Simulation summary

Crystal; Space group; Case; Functional; Remark; Calculated band gap [eV]; expt.
cubic LiTiPdGa; No. 216; -; r2SCAN0; -; 1.88; -
orthorhombic YCN₂F; No. 63; -; HSE; -; 4.08; -
trigonal WTiSi₃C₅; No. 156; -; LDA; -; 0.00; -
CoMn7; Fm-3m; -; GGA-PBEsol; -; 0.00; -
CuPN2; I-42d; -1.2% uniaxial strain along [001]; HISS; -; 3.97; -
hexagonal Ca₂InCuP₂; No. 187; on the lattice of Ca2AuCuP2; LDA; -; 0.00; -
tetragonal TiNiPd₂; No. 123; at 6 GPa; HSE; -; 0.00; -
SrPd2In; P63/mmc; -1% uniaxial strain along [11-20]; HSE; -; 0.00; -
In6P5Sb; C222; on the lattice of In6P5As; HSE; -; 1.12; In6P5Sb (alloy, F-43m): band gap = 1.03 eV (film, 10 K, fit to optical absorption spectrum)
trigonal GeGaSbSe; No. 156; -; TPSSh; -; 0.71; -
tetragonal NaLaZrO₄; No. 129; -; DD-PBE0; -; 5.79; -
6R-plumbous iodide; No. 166; -; rev-vdW-DF2; -; 2.15; PbI2 (P-3m1): band gap = 2.5 eV
tetragonal Mg₂PtSn; No. 123; -; r2SCAN+SOC; -; 0.00; -
monoclinic BiGaO₃; No. 8; at 6 GPa; r²SCAN; -; 2.50; -
tetragonal Yb₄Sb₂O; No. 139; on the lattice of Eu4Sb2O; HSE; doubtful; 1.02; -
cubic Sc₃AlPb; No. 221; -; LDA; -; 0.00; -